First-principles data

cubic ZrCu4Zn (F-43m) by r²SCAN → compression modulus 148 GPa
hexagonal dysprosia by HSE (remark: 4f levels left out) → computed electronic band gap 5.8 eV [lab value: Dy2O3 (Ia-3): band gap = 4.9 eV (optical edge)]
orthorhombic Ra3IBr5 (Amm2) by r²SCAN+rVV10 → density ρ 6.02 g/cm^3, energy relative to competing phases 6 meV/atom, cohesive energy Ec 3.99 eV atom⁻¹
monoclinic NaBe(CO3)(OH) (P2_1) by r²SCAN+rVV10 → density ρ 2.39 g/cm^3, energy relative to competing phases 36 meV/atom, cohesive energy Ec 5.25 eV atom⁻¹
Ag3I5 (R-3m) by r²SCAN+rVV10 → ΔEf -0.2 eV atom⁻¹
LiTl2Br6 (P-1) by r²SCAN+rVV10 → density ρ 5.53 g/cm^3, energy relative to competing phases 48 meV/atom, cohesive energy Ec 2.52 eV atom⁻¹
monoclinic tin(IV) fluoride (C2/c) by GGA-PBE → average volume per atom 24 Å³ per atom [lab value: SnF4 (I4/mmm): volume = 13.01 Å³/atom (diffraction)]
tetragonal CaMn2C2 (I4/mmm) by r²SCAN → density ρ 4.64 g/cm^3, energy relative to competing phases 90 meV/atom, cohesive energy Ec 4.84 eV atom⁻¹, density of states at the Fermi level 0.26 per eV per atom
rhombohedral palladium trichloride (R-3) by r²SCAN+rVV10 → density ρ 3.95 g/cm^3, energy relative to competing phases 13 meV/atom, cohesive energy Ec 2.74 eV atom⁻¹
defect chalcopyrite HgAl2Se4 by r²SCAN+rVV10 → density ρ 5.30 g/cm^3, energy relative to competing phases -33 meV/atom, cohesive energy Ec 3.53 eV atom⁻¹ [lab value: HgAl2Se4 (spinel, Fd-3m): density = 6.06 g/cm³ (metastable high-pressure phase, X-ray density)]
monoclinic Na3Gd3Hg2O8 (C2/m) by r²SCAN → average volume per atom 15 Å³ per atom
TaPO2N2 (C2/c) by r²SCAN+rVV10 → average volume per atom 10 Å³ per atom